Simulation summary

formula  space group  case  method  average volume per atom [Å3/atom]  measured
HfNF  R-3m, No. 166  -  r2SCAN+D4  11.4  -
intermetallic LiMgHf2Al2  P-4m2, No. 115  -  PBE  19.3  -
ThAuSi  P-6m2  -  PBE  22.3  volume 21.81 Å³/atom (diffraction)
PtIrCl7F  C2, No. 5  no spin  r2SCAN+rVV10  23.2  -
sodium aluminum silicide (NaAlSi)  P4/nmm, No. 129  -  r²SCAN  20.6  volume 21.03 Å³/atom (diffraction)
mercury chloride (HgCl2)  P-3m1, No. 164  -  HSE06+D3  24.9  HgCl2 (Pnma): volume 27.37 Å³/atom (diffraction)
intermetallic TiPt3  Pmmn, No. 59  -  r²SCAN  15.1  TiPt3 (P-3m1): volume 14.61 Å³/atom (diffraction)
lutetium nickel fluoride (LuNiF7)  P21, No. 4  no spin  r2SCAN+U  12.2  -
Ca4Bi2Se  I-42d  -  r2SCAN+rVV10  29.6  -
WMo2Fe2P5  P-6m2  -  r²SCAN  13.6  -
hafnium tin nitride (Hf5Sn2N4)  P-3m1, No. 164  -  r²SCAN  14.6  -
PdPtAs  P-62m  -  r²SCAN  16.0  -
magnesium beryllium nitride (MgBe2N2)  Pnma, No. 62  -  r2SCAN+rVV10  7.6  MgBe2N2 (P-3m1): volume 7.70 Å³/atom (diffraction)
KNdBe4P4  P-3m1  -  r²SCAN  17.5  -
TlAl2PS2  P-4m2  -  rev-vdW-DF2  22.4  -
TlNbOCl4  C2, No. 5  -  r2SCAN+rVV10  23.8  -
olivine-type Na2ZnCl4  -  -  r²SCAN  25.0  -
rubidium potassium aluminum germanide (RbKAl2Ge2)  P4mm, No. 99  -  r²SCAN  26.7  -
intermetallic Ni2Ir2Pt  I4/mmm, No. 139  -  r²SCAN  13.1  -
NaBaBN2  Cmcm  -  PBE  17.7  -
Th2NiC2  I4/mmm  -  r2SCAN+rVV10  17.3  -
M'-YTaO4  P2/c, No. 13  -  r²SCAN  12.3  volume 12.22 Å³/atom (diffraction)
cesium palladium iodide (Cs2PdI4)  P4/mmm, No. 123  -  r2SCAN+rVV10  49.0  -
Li2BaSiSe4  I-42m, No. 121  -  r²SCAN  25.3  -